Simulation summary

formula, symmetry, system, expt., theory, remark, result
PdCu3InBi, P-6m2, at 4 GPa, -, r²SCAN, doubtful, electronic density of states near the Fermi level (within about 0.2 eV) 0.313 states/eV per atom
Cd4SeTe3, P3m1, -2% biaxial strain in the (0001) plane, -, MACE-MPA-0 (machine-learned potential), without LO-TO splitting, highest-frequency Γ mode without LO–TO splitting 172 cm⁻¹
CuO, P63/mmc, -, CuO (C2/c): volume = 10.13 Å³/atom (diffraction), GGA-PBEsol, -, V/N 12.4 Å^3/atom
MnCd₃O₄, P4/mmm, -, -, WC, -, electronic density of states near the Fermi level (within about 0.4 eV) 0.069 states/eV per atom; maximum local spin moment 4.472 μB
gamma-Zn₃P₂O₈, -, -, Zn3P2O8 (C2/c): volume = 12.80 Å³/atom (diffraction), GGA-PBEsol, -, V/N 12.3 Å^3/atom
CrMoCSi, R3m, -, -, SevenNet-l3i5 (machine-learned potential), -, bulk modulus B_0 195 GPa
Lu₂GaScO₆, P-6m2, -, -, PET-OMAD-S (machine-learned potential), -, V/N 12.6 Å^3/atom
HfZrSe₄, P-3m1, (0001)-plane biaxial strain: +0.75%, -, PBE+D3(BJ), -, strain energy 1.112 meV per atom; average of the two in-plane principal stresses (tension taken as positive) 1.006 GPa
GaAl₅P₂Sb₄, Cm, under uniaxial strain of +1.5% in the [010] direction, -, PET-OMat-S (machine-learned potential), -, strain energy 1.517 meV per atom; longitudinal stress in uniaxial tension (+) or compression (−) 1.213 GPa
D023 Pd₃Tl, -, -, -, LDA, doubtful, electronic density of states near the Fermi level (within about 0.2 eV) 0.326 states/eV per atom
ReWS₄, P-6m2, constrained to the TaWS₄ lattice, -, r2SCAN+rVV10, -, electronic density of states near the Fermi level (within about 0.2 eV) 0.354 states/eV per atom; spin polarization near the Fermi level 70.20 %; maximum local spin moment 0.785 μB
NaZnP, P4/nmm, +1.5% uniaxial strain along [001], -, GGA-PBEsol, -, calculated direct band gap 0.917 eV
cubic BaTiO₃, -, -, "band gap = 3.41 eV (thermal gap from high-temperature equilibrium conductivity (above 600 C), conductivity minimum vs PO2)", GGA-PBEsol, -, calculated direct band gap 1.872 eV
C15 ZrV2, Fd-3m, "-3.6% biaxial strain in the (001) plane, other dimensions held", -, r²SCAN, -, electronic density of states near the Fermi level (within about 0.2 eV) 1.661 states/eV per atom; strain energy 42.87 meV per atom; average of the two in-plane principal stresses (tension taken as positive) -12.68 GPa
Al₃Nb₃C₄, P-3m1, pressurized to 5 GPa, -, GGA-PBE, -, calculated energy band gap 0.00 eV
CuAlCr4S8, F-43m, -1.5% biaxial strain in the (001) plane, -, CHGNet 0.3.0 (machine-learned potential), -, strain energy 1.741 meV per atom; average of the two in-plane principal stresses (tension taken as positive) -1.100 GPa
PbZn₅S₆, P3m1, -, -, GGA-PBEsol, -, orientationally averaged effective hole mass (harmonic average) 0.536 m_e
CrGaO₃, R32, (0001)-plane biaxial strain: +1.5%, -, GGA-PBEsol, -, calculated direct band gap 1.696 eV
PdVGeSi, Pm, -, -, GGA-PBEsol, -, "crystal density 7.365 g/cm3; average distance from each atom to its closest neighbor 2.469 Å; lattice constant a 5.834 Å; b lattice parameter 3.063 Å; lattice constant c 6.517 Å; ∠(a, c) of the conventional cell 91.94 deg"
Mg₃SeTe₂, P3m1, (0001)-plane biaxial strain: -1%, -, GGA-PBEsol, -, calculated energy band gap 1.77 eV
BiPN₂F₂, -, isolated sheet, -, GGA-PBEsol, -, valence band maximum below the vacuum level 5.35 eV
SnSrTi₂O₆, P4/mmm, -, -, GGA-PBE, -, formation energy -2.68 eV/atom
Sr₂HfPbO₆, I4/m, -, -, LDA, -, lowest optical phonon frequency at Γ (imaginary shown as negative) -107.6 cm⁻¹
Ru₃Ir, P-3m1, (11-20)-plane biaxial strain: +2%, -, SCAN, -, electronic density of states near the Fermi level (within about 0.2 eV) 0.825 states/eV per atom
Mo4GaSe8, F-43m, "+2.4% biaxial strain in the (110) plane, other dimensions held", -, MACE-MPA-0 (machine-learned potential), -, strain energy 12.34 meV per atom; average of the two in-plane principal stresses (tension taken as positive) 3.675 GPa
Ho2Y2Ni9Ge5, R-3m, -, -, GGA-PBE, -, lattice constant a 5.244 Å; lattice constant c 34.63 Å
Ca₂ZrHfO₆, R3m, -, -, SCAN, -, orientationally averaged effective hole mass (harmonic average) 1.504 m_e
B20 MnSi, -, under uniaxial strain of +0.8% in the [111] direction, unstrained MnSi (P213): volume = 11.82 Å³/atom (diffraction), LDA, -, V/N 11.0 Å^3/atom
WP, P-6m2, -, -, r²SCAN, -, formation energy -0.41 eV/atom
ScCuSTe, Pmm2, -, -, GGA-PBEsol, -, V/N 20.7 Å^3/atom
Ta2NbCo9, P-3m1, -, -, LDA, -, electronic density of states near the Fermi level (within about 0.4 eV) 1.073 states/eV per atom
beta-WB, -, -, -, LDA, -, electronic density of states near the Fermi level (within about 0.2 eV) 0.406 states/eV per atom; ⟨v_F⟩ 6.592 10⁵ m/s